Computed values

DFT (PBEsol) gives B32 AlLi (-1.5% (001) biaxial strain) a calculated Eg of 0.00 eV. As measured, unstrained AlLi (NaTl type, Fd-3m) has a band gap of 0 eV (metallic, no gap). DFT (PBEsol) predicts that rhombohedral C₂N₃Ti₅ in #166 (+1% (0001) biaxial strain) has an a-axis lattice constant of 3.028 Å, a lattice parameter c of 36.54 Å, a ρ of 5.244 g/cm³, a mean NN distance of 2.118 Å, a shortest Ti nearest-neighbour distance of 2.111 Å and a distance from Ti to its farthest first-shell neighbor of 2.155 Å. DFT (PBEsol) predicts that trigonal Al₃AsNP in #156 has a Voigt–Reuss–Hill shear modulus of 37.98 GPa, a VRH Young's modulus of 100.5 GPa, a c11 of 138.0 GPa, a c12 of 70.59 GPa, a c13 of 58.48 GPa and a c33 of 206.3 GPa. HSE06@PBE gives monoclinic Si₄Sn in #8 (+0.5% (010) biaxial strain) a calculated direct gap Eg,dir of 1.033 eV. WC gives a nanosheet of S₂W an average DOS within approximately ±0.2 eV of the Fermi level of 0.433 states/eV per atom. DFT-LDA predicts that Mg2Zn5O7 in R3m (+1% biaxial strain in the (10-10) plane, other dimensions held) has a calculated direct gap Eg,dir of 0.862 eV. DFT-LDA predicts that GeSi2N4 in P21/m (+1% biaxial strain in the (001) plane) has a calculated Eg of 3.67 eV. MACE-MPA-0 (machine-learned potential) predicts that a nanosheet of BiGe₂Sb₃Te₈ (+0.75% in-plane biaxial strain) has a total energy per atom referenced to zero strain of 0.680 meV atom⁻¹ and an average in-plane stress (tensile positive) of 0.627 N/m. DFT (PBE) predicts that hexagonal MnSi₃Tm₂ in #194 has an a-axis lattice constant of 8.117 Å and a lattice parameter c of 7.669 Å. optB88-vdW predicts that alpha-Zr in P63/mmc has an average DOS within approximately ±0.2 eV of the Fermi level of 1.068 states/eV per atom and an avg. Fermi velocity vF of 3.316 10⁵ m/s. PBE+U predicts that tetragonal CaEuSi₆Sr₈ in #87 has an a-axis lattice constant of 7.976 Å and a lattice parameter c of 15.96 Å. HSE06@PBE predicts that monoclinic AlGaO₃ (+2.4% (010) biaxial strain) has a calculated Eg of 4.40 eV. When AlGaO3 (alloy, R-3c) is measured, the band gap is 6.45 eV (film, XPS energy-loss onset).